Calculated properties

According to PBE, Mo2F5 (space group C2/c) (remark: not the ground state) has a total magnetic moment per atom of 1.00 μB per atom.

At the PBEsol level, C1 Ge5 Pb4 (space group R3m) shows an E_form of 0.62 eV/atom.

At the HSEsol level, a free-standing 2D crystal of tin monoxide shows an ionization energy of 6.08 eV.

At the PET-OMat-S (machine-learned potential) level, Ge1 O6 Si2 (space group C222) (+1.6% biaxial strain in the (001) plane) shows a mean atomic volume of 15.1 Å^3/atom.

At the PBE level, H6 Na3 O7 Ta1 (space group R3) (+2.4% biaxial strain in the (0001) plane) shows a calculated E_gap of 4.26 eV.

According to PBE, As1 K1 Mg1 (space group P4/nmm) (+3% biaxial strain in the (100) plane, other dimensions held) has a mean NN distance of 3.006 Å, a minimum first-shell distance around K of 3.542 Å and a longest K–X distance (X = first-shell neighbor) of 3.774 Å.

At the r²SCAN level, TaRhCu2 (space group P4/mmm) (remark: doubtful: it includes the strain energy of another functional's geometry) shows an E_form of -0.02 eV/atom.

At the PBE level, Ti3GeO8 (space group Cmmm) (on the lattice of Sn3GeO8) shows a mean NN distance of 2.024 Å and an average Ti-site bond length (6 nearest neighbors) of 2.056 Å.

At the r²SCAN level, Hf1 O5 W1 (space group Pmn21) shows a mean atomic volume of 14.2 Å^3/atom.

At the r²SCAN level, layered hexagonal aluminum nitride (-1.5% biaxial strain in the (10-10) plane) shows a mean atomic volume of 9.5 Å^3/atom. In the lab, unstrained AlN (P63mc) shows a volume of 10.43 Å³/atom (diffraction).

According to Stillinger-Weber (force field), Zn2SeTe (space group P3m1) has a θD^el of 276.7 K.

At the LDA level, Br2 Cs1 I1 Pb1 (space group P4/mmm) shows a calculated E_gap of 1.18 eV.